Calculated properties

compound  space group  case  functional  result  measured
Ni3Ga3Ge2  R3m  -  r2SCAN meta-GGA  energy relative to competing phases 40 meV atom⁻¹; D(EF) 0.27 per eV per atom  -
LiScCo2Sn2  P-3m1, #164  -  r2SCAN meta-GGA  formation enthalpy -0.24 eV atom⁻¹  -
NaLa2Pt3As3  R-3c, #167  -  r2SCAN meta-GGA  G-modulus 34 GPa; modulus of elasticity 91 GPa  -
CsSc4FePtTe2  P4/mmm, #123  -  r2SCAN meta-GGA  G-modulus 23 GPa; modulus of elasticity 56 GPa  -
burnt lime  P6_3/mmc, #194  -  HSE06 hybrid DFT  calculated minimum direct band gap 5.56 eV  CaO (Fm-3m): smallest direct gap 7.08 eV (assigned to Γ though others put the least direct gap at X, at an unstated temperature)
Zr6Ni7Sn6  C222, #21  (101) slab  r2SCAN meta-GGA  work function φ 4.17 eV  -
Pd3Te4  C2/m, #12  -  r2SCAN meta-GGA  volume per atom 23.6 Å3/atom  -
Ba24Ca24Mg23Si3P46  Cm, #8  -  LAK  formation enthalpy -1.16 eV atom⁻¹  -
PbZnO2  P3_121, #152  -  r2SCAN meta-GGA  formation enthalpy -1.28 eV atom⁻¹  -
Hg3Al2Sn6I16Cl8  P-1, #2  -  HSE06+D3  calculated minimum direct band gap 2.54 eV; calculated band gap with SOC 2.45 eV; density ρ 4.85 g cm⁻³; energy relative to competing phases 53 meV atom⁻¹  -
KPtGa2  P-3m1  (0001) surface  r²SCAN+rVV10  surface energy γ 0.19 J m⁻²  -
ZrN  P63/mmc  -  DFT-LDA  density ρ 7.55 g cm⁻³; energy relative to competing phases -110 meV atom⁻¹; D(EF) 0.12 per eV per atom  ZrN (Fm-3m): density 7.32 g/cm³ (theoretical density)
Na10H(CH3)(CN2)4  P-1, #2  -  r²SCAN+rVV10  volume per atom 12.1 Å3/atom  -
PdHf3V8O24  P-1, #2  -  HSE06 hybrid DFT  volume per atom 13.5 Å3/atom  -
Ti4GeC3  R-3m, #166  -  r2SCAN meta-GGA  magnetization M 0.00 μ_B/atom  -
Be6BPO4N4  P-42m, #111  -  r²SCAN+rVV10  volume per atom 7.0 Å3/atom  -